PET-OMAD-S+D3(BJ) (machine-learned potential) predicts that Ga$_4$In$_2$TeS$_3$Se$_2$ (Cm) has a volume of 24 Å³/atom.

optB86b-vdW gives NiPt$_2$Cu$_3$ (P3m1) a magnetic moment of 0.1 μB/atom.

SevenNet-l3i5 (machine-learned potential) predicts that Cu$_5$Ni$_6$Rh (Immm) has a lowest optical phonon at the zone centre (negative if imaginary) of 100.6 cm⁻¹.

v2-sregTM predicts that SmLiS$_2$ (P4/mmm) has a density of states within about 0.4 eV of the Fermi level of 0.705 states/eV per atom, a spin polarisation near the Fermi level of 91.78 % and a largest spin moment on one atom of 4.999 μB.

DFT (PBEsol) predicts that NiO (nickelous oxide) (Fm$\bar{3}$m) (+1.6% biaxial strain in the (001) plane) (remark: not the ground state; doubtful) has a volume of 9 Å³/atom. Measurements on unstrained NiO (Fm-3m) find a volume of 9.11 Å³/atom (diffraction).

PET-OMat-S (machine-learned potential) gives CoW (Pmma) a formation energy of 0.1 eV/atom.

HSE06+D3 gives LaFCl$_2$ (P6$_3$/mmc) a volume of 25 Å³/atom.

r2SCAN meta-GGA predicts that HfNiSi3 (P2/m) (-0.8% biaxial strain in the (100) plane) has a volume of 15 Å³/atom.

r2SCAN meta-GGA gives SnNiCo$_2$ (P4/mmm) (on the lattice of Co2NiGa) a magnetic moment of 0.7 μB/atom.

DFT-LDA predicts that a sheet of InSe has an ionization potential of 6.2 eV.

HSE06 hybrid DFT gives SrCa3Mg4 (P4/mmm) a density of states within about 0.2 eV of the Fermi level of 0.787 states/eV per atom, a Poisson's ratio (Hill average) of 0.269, a longitudinal speed of sound in a polycrystal of 4.606 km/s, a transverse speed of sound in a polycrystal of 2.588 km/s and an elastic Debye temperature of 266.9 K.

r2SCAN meta-GGA predicts that ZrTi$_5$VN$_7$ (R3m) (remark: doubtful: it includes the strain energy of another functional's geometry) has a formation energy of -1.8 eV/atom.